Simulation summary

Formula  Space group  System  experimental value  Theory  Remark  Result
HfWS₂Se₂  P3̄m1, #164  -  -  r²SCAN+rVV10  -  bulk modulus B0 41 GPa
V5Cr4  I4/mmm  -  -  SevenNet-0 (machine-learned potential)  -  single-crystal elastic constant C11 303.5 GPa; single-crystal elastic constant C12 176.9 GPa; single-crystal elastic constant C13 171.7 GPa; single-crystal elastic constant C33 280.2 GPa; single-crystal elastic constant C44 -36.65 GPa
SrNbF6  Fm-3m  -  -  DFT (r2SCAN)  -  volume 21.2 Å3/atom
Ni₁₂AlSi₃  P4/mmm, #123  under uniaxial strain of +3% in the [001] direction  -  hybrid DFT (HSE06)  -  N(E) within ~0.4 eV of EF 0.518 states/eV per atom; strain energy 4.450 meV atom⁻¹; σ_uniaxial (tensile > 0) 5.107 GPa
Sc₃PtGa₅  P6̄2m, #189  -  -  MACE-MPA-0 (machine-learned potential)  -  bulk modulus B0 96 GPa
La5CoSn  P4/mmm  -2.4% biaxial strain in the (001) plane  -  hybrid DFT (HSE06)  -  theoretical band gap Eg 0.00 eV
Ba₅AuZn₄  P4/mmm, #123  -  -  PET-MAD-S 1.6 (machine-learned potential)  -  frequency of the lowest Γ-point optical mode (negative values denote imaginary frequencies) 27.39 1/cm
BaSeP₂O₈  C2/m, #12  -4.5% (001) biaxial strain  -  DFT (r2SCAN)  -  strain energy 29.85 meV atom⁻¹; avg. in-plane stress (+ = tension) -7.682 GPa
Nb₁₁Ta  Cmmm, #65  pressure: 9 GPa  -  MACE-MPA-0 (machine-learned potential)  -  volume 17.4 Å3/atom
ordered Sn₀.₅Ge₀.₅Pb₂  P3m1, #156  -  -  PET-OMAD-S (machine-learned potential)  -  bulk modulus B0 32 GPa
VRh₂Ga  I4/mmm, #139  -  -  MACE-MPA-0 (machine-learned potential)  -  single-crystal elastic constant C44 82.88 GPa; Poisson's ratio (Voigt–Reuss–Hill average) 0.323; longitudinal sound speed in the polycrystalline material 5.569 km s⁻¹; transverse sound velocity vt of the polycrystalline aggregate 2.846 km s⁻¹; Debye temperature (elastic) 395.6 K
Pd6SbTe2  I4mm  +1% biaxial strain in the (001) plane  -  HISS  -  volume 19.1 Å3/atom
C2N2O6S2  C2/c  at 6 GPa  -  DFT-LDA  -  CBM effective mass 2.57 m_e
Zr₃Sn₂S₃Se₇  P3m1, #156  -  -  r²SCAN+rVV10  -  CBM effective mass 0.47 m_e
LiCa₂RuO₆  I4/m, #87  -  -  WC  -  magnetic moment per atom 0.07 μ_B/atom
Ga₂AlN₂Sb  P6₃mc, #186  pressure: 1.5 GPa  -  rev-vdW-DF2  doubtful  N(E) within ~0.4 eV of EF 0.201 states/eV per atom
CI₂OS  P2₁/c, #14  -  -  rVV10  -  formation energy from the elements -0.45 eV/atom
CoIn₃  P4₂/mnm, #136  -  volume 20.70 Å³/atom (diffraction)  DFT (r2SCAN)  -  volume 20.5 Å3/atom
CoNi₄Cu₃  P2/m, #10  -1% (001) biaxial strain  -  HISS  doubtful  avg. in-plane stress (+ = tension) -2.798 GPa
NiRh₇Pd₂  C2, #5  +1.6% (001) biaxial strain  -  DFT (PBEsol)  -  length of lattice vector a 4.690 Å; lattice parameter b 13.57 Å; cell parameter along the c axis 4.586 Å; calculated density 11.99 g/cm^3; mean nearest-neighbor separation 2.640 Å; d_min(Ni–first shell) 2.637 Å
Ta₅Cr₄  I4/mmm, #139  ε_biax = -3% in the (110) plane, all other strains zero  -  DFT (r2SCAN)  -  N(E) within ~0.2 eV of EF 0.743 states/eV per atom; avg. in-plane stress (+ = tension) -17.54 GPa
Mn₃Ir  Pm3̄m, #221  -  ordered moment 2.6 μB (L12 (AuCu3 type), for Mn)  BEEF-vdW  -  N(E) within ~0.2 eV of EF 1.340 states/eV per atom; mean Fermi velocity ⟨vF⟩ 3.528 10⁵ m/s; spin polarization ratio near the Fermi energy 7.94 %; largest atomic spin magnetic moment 0.855 μB
4H-zinc selenide  P6₃mc, #186  initial space group P63mc, form 2  ZnSe (F-43m): band gap 2.8 eV (0 K)  GW (G₀W₀@r²SCAN)  -  theoretical min. direct gap 2.604 eV
W2Mo2CrN5  P3m1  -1.5% uniaxial strain along [0001]  -  TPSS  -  N(E) within ~0.2 eV of EF 0.661 states/eV per atom